{"formula": "HfZrGe2O8", "sg": "I-4m2", "xc": "MACE-MPA-0 (machine-learned potential)", "C44 [GPa]": 76.91, "maximum zone-centre phonon frequency ω_max of the modelled cell [1/cm]": 850.5, "polycrystalline Poisson's ratio ν (Hill average)": 0.325, "longitudinal acoustic velocity (polycrystalline average) [km s⁻¹]": 6.890, "transverse elastic wave velocity in the polycrystal [km s⁻¹]": 3.506, "elastic Debye temperature θD [K]": 510.4}
{"formula": "orthorhombic PbSi2C3", "sg": "Imm2, No. 44", "case": "gallium incorporated on the silicon sublattice (Ga_Si), 1 in 10", "xc": "PBE", "unit cell dimension a [Å]": 3.261, "b-axis length [Å]": 9.972, "c-axis length [Å]": 4.755, "⟨d⟩ from the doped site to its 4 NNs [Å]": 2.045, "relative variation of the volume per atom [%]": 1.398}
{"formula": "tetragonal Zr2AlAsTe2", "sg": "P-4m2, No. 115", "case": "gallium incorporated on the aluminum sublattice (Ga_Al), 1 in 4", "xc": "PBEsol", "DOS within ~0.4 eV of EF [states/eV per atom]": 0.222}
{"formula": "rhombohedral ordered Rb0.5Na0.5F", "sg": "R-3m, No. 166", "xc": "r2SCAN", "unit cell dimension a [Å]": 3.563, "c-axis length [Å]": 18.21}
{"formula": "fcc platinum", "case": "neutral interstitial hydrogen atom (H_i), 27-atom cell, from the pure elements", "xc": "PBEsol", "formation energy E_f [eV]": 0.47}
{"formula": "matlockite-type SrFBr (100) surface", "case": "6.3 Å film", "xc": "PBE0@PBE", "ionisation energy [eV]": 6.68}
{"formula": "Sn2PbSiGe4", "sg": "Pm", "xc": "BLYP", "DOS within ~0.4 eV of EF [states/eV per atom]": 0.114}
{"formula": "laurionite-type HPbOBr (100) surface", "case": "10.9 Å film", "xc": "PBEsol", "surface energy γ [J/m^2]": 0.33}
{"formula": "orthorhombic CdHg2Te3", "sg": "Imm2, No. 44", "xc": "PBEsol", "formation enthalpy [eV/atom]": -0.24}
{"formula": "trigonal AgSb2AlSe5", "sg": "P3m1, No. 156", "xc": "rev-vdW-DF2", "mean atomic volume [Å³/atom]": 23.7}
{"formula": "Ga2AlP2As", "sg": "P3m1", "case": "(11-20) surface, 9.8 Å film", "xc": "RPBE", "ionisation energy [eV]": 5.15}
{"formula": "hexagonal ordered W0.25Mo0.75S2", "sg": "P-6m2, No. 187", "case": "rhenium incorporated on the molybdenum sublattice (Re_Mo) (site 2 of 2), 8.33% Re", "xc": "PBE+D3(BJ)", "remark": "doubtful", "total spin moment per cell [μB]": 0.500, "largest on-site spin moment [μB]": 0.159}
{"formula": "SnC", "sg": "P63mc", "case": "(10-10) surface, 6.2 Å film, hydrogen-capped", "xc": "HSEsol", "EA [eV]": 2.08}
{"formula": "3R-molybdenum(IV) sulfide", "case": "freestanding sheet, 2 layers", "xc": "r2SCAN+D3(BJ)", "remark": "doubtful", "EA [eV]": 4.40, "experimental value": "MoS2 (P63/mmc): electron affinity = 4 eV"}
{"formula": "orthorhombic MoSSe", "sg": "Pnma, No. 62", "case": "freestanding sheet, 2 layers", "xc": "HSE06@PBE", "calculated lowest direct bandgap [eV]": 2.000}
{"formula": "monoclinic ordered In0.2Ga0.4Al0.4As", "sg": "Cm, No. 8", "case": "neutral aluminum vacancy (V_Al) (site 1 of 2), 30-atom cell, from the pure elements", "xc": "LAK", "remark": "doubtful: it includes the strain energy of another functional's geometry", "formation energy E_f [eV]": 4.26}
{"formula": "rhombohedral PdCoOSe", "sg": "R3m, No. 160", "xc": "MACE-MPA-0 (machine-learned potential)", "remark": "doubtful: it relaxed to a cell whose proportions differ from the given one's by over 8%", "polycrystalline shear modulus in the Voigt-Reuss-Hill approximation [GPa]": 12.64, "polycrystalline Young's modulus (Hill) [GPa]": 36.15, "C11 [GPa]": 79.02, "C12 [GPa]": 74.62, "C13 [GPa]": 73.81, "C33 [GPa]": 244.0}
{"formula": "rhombohedral ordered Sn0.5Ge0.5 (11-20) surface", "sg": "R-3m, No. 166", "case": "4.4 Å film, hydrogen-capped", "xc": "PBE", "surface formation energy with respect to the bulk and H2 molecules [J/m^2]": 0.292}
{"formula": "Zr2AlC MAX phase (11-20) surface", "sg": "P6_3/mmc, No. 194", "case": "6.6 Å film", "xc": "PBE", "DOS within ~0.2 eV of EF [states/eV per atom]": 0.654}
{"formula": "monoclinic ordered Hf0.5Zr0.5O2 (001) surface", "sg": "P2_1, No. 4", "case": "10.4 Å film", "xc": "PBE0@PBE", "calculated lowest direct bandgap [eV]": 5.246}
{"formula": "Cu4InGaAl2O8", "sg": "P2/m", "xc": "MACE-MPA-0+D3(BJ) (machine-learned potential)", "bulk modulus [GPa]": 153}
{"formula": "cubic perovskite strontium titanium oxide", "case": "lead incorporated on the strontium sublattice (Pb_Sr), 1 in 7", "xc": "PBEsol", "substitution energy E_sub [eV]": 4.43}
{"formula": "monoclinic ordered SnSe1.25S0.75", "sg": "Cm, No. 8", "case": "freestanding sheet, 2 layers", "xc": "vdW-DF2", "remark": "doubtful", "EA [eV]": 5.59}
{"formula": "tetragonal LaYGa2O6", "sg": "I-42m, No. 121", "xc": "LAK", "conduction-band effective mass [m_0]": 0.75}
{"formula": "monoclinic Cr2TiS4 (001) surface", "sg": "C2/m, No. 12", "case": "10.6 Å film", "xc": "PBEsol", "DOS within ~0.2 eV of EF [states/eV per atom]": 0.703, "near-EF spin polarization [%]": 26.63, "largest on-site spin moment [μB]": 1.330}
{"formula": "monoclinic GaAl2BAs4", "sg": "Pm, No. 6", "case": "silicon incorporated on the boron sublattice (Si_B), 1 in 4", "xc": "PBE", "unit cell dimension a [Å]": 6.421, "b-axis length [Å]": 3.957, "c-axis length [Å]": 6.787, "⟨d⟩ from the doped site to its 4 NNs [Å]": 2.479, "relative variation of the volume per atom [%]": 2.667}
{"formula": "2H-tin(IV) sulfide", "sg": "P-3m1, No. 164", "xc": "HSE06@PBE", "calculated lowest direct bandgap [eV]": 2.566, "experimental value": "smallest direct gap = 2.88 eV (optical measurement)"}
{"formula": "triclinic ordered Ta1.5Nb0.5O5", "sg": "P1, No. 1", "xc": "PBEsol", "mean atomic volume [Å³/atom]": 12.0}
{"formula": "orthorhombic ordered Ga0.8Al0.2Bi", "sg": "Imm2, No. 44", "xc": "PBEsol", "mean atomic volume [Å³/atom]": 31.8}
{"formula": "trigonal tellurium", "case": "substitutional bismuth (Bi_Te), 1 in 27", "xc": "r2SCAN+D3(BJ)", "remark": "doubtful: it includes the strain energy of another functional's geometry", "substitution energy E_sub [eV]": -0.12}
{"formula": "orthorhombic TiSnF8", "sg": "Cmmm, No. 65", "xc": "PET-OMAD-S+D3(BJ) (machine-learned potential)", "mean atomic volume [Å³/atom]": 12.6}
{"formula": "orthorhombic ordered In0.25Al0.75Sb", "sg": "Pmm2, No. 25", "xc": "PBE", "bulk modulus [GPa]": 46}